In experiments on KO (Cmce), the volume is 19.10 Å³/atom (diffraction). With SevenNet-l3i5 (machine-learned potential), we obtain for KO (potassium oxide) in P-62m a cell volume per atom of 19 A^3/atom. With PBE, we obtain for the (001) surface of CrB-type ScSi in Cmcm (7.3 Å film) (remark: doubtful: it includes the strain energy of another functional's geometry) a surface energy σ of 1.4 J m⁻². Calculations on an isolated sheet of 2H-PbI2 in P-3m1 (3 layers) with r²SCAN+rVV10 yield an ionisation energy of 6.5 eV. With PBE, we obtain for a neutral vacant Co site in a sheet of CoCl2 (cobalt chloride) (36-atom cell) a separation of the outermost nuclei along the surface normal of 2.738 angstrom, a mean outward relaxation of the nearest neighbours around the defect of 0.144 angstrom and a maximum displacement of a host atom from its unrelaxed position of 0.150 angstrom. Calculations on an isolated sheet of BiSbSeTe2 in C2/m (2 layers) with r²SCAN+D4 yield an ionisation energy of 5.1 eV. With PBE+D3, we obtain for the (010) surface of GeSiO4 in Pc (5.1 Å film) a conduction band minimum below the vacuum level of 4.1 eV. Calculations on intermetallic AuCdSn2 in P-3m1 with PET-MAD-S 1.6 (machine-learned potential) yield a softest optical mode frequency at q = 0 (negative if unstable) of 39.05 cm⁻¹. With PET-OMat-S (machine-learned potential), we obtain for neutral antisite Zr on the Sb sublattice in Co2Zr2PSb in R3m (24-atom cell, from the pure elements) a ΔE_f of 3.4 eV. In the lab, Ag (Fm-3m) shows a band gap of 0 eV (a metal, no gap). Calculations on hcp Ag in P63/mmc with PBE yield a calculated electronic band gap of 0.0 eV. Calculations on neutral antisite Sn on the Se sublattice in Sn2GeSeTe2 in P3m1 (24-atom cell, from the pure elements) with r²SCAN+rVV10 (remark: doubtful: it includes the strain energy of another functional's geometry) yield a ΔE_f of 1.6 eV. With SevenNet-l3i5 (machine-learned potential), we obtain for an isolated sheet of W3NbTe2S2Se4 an E_form of -0.6 eV per atom. With r2SCAN, we obtain for a (001)-oriented surface of B1 TiC (8.6 Å film) a density of electronic states g(E) within roughly 0.2 eV on either side of the Fermi level of 0.161 states/eV per atom. Calculations on Zn2BeSSe2 in P3m1 with PBEsol yield an E_form of -0.7 eV per atom. With MACE-MPA-0+D3(BJ) (machine-learned potential), we obtain for a neutral vacant Te site in WSTe in P-6m2 (24-atom cell, from the pure elements) a ΔE_f of 1.5 eV. With PET-OMAD-S (machine-learned potential), we obtain for intermetallic Au2In3Sn in R3m a B_0 of 68 GPa. With PBE, we obtain for neutral antisite Br on the Cl sublattice in ordered LiCl0.5Br0.5 in R-3m (28-atom cell) a calculated largest gap near E_F of 5.069 eV and a calculated occupied-unoccupied gap of 5.069 eV.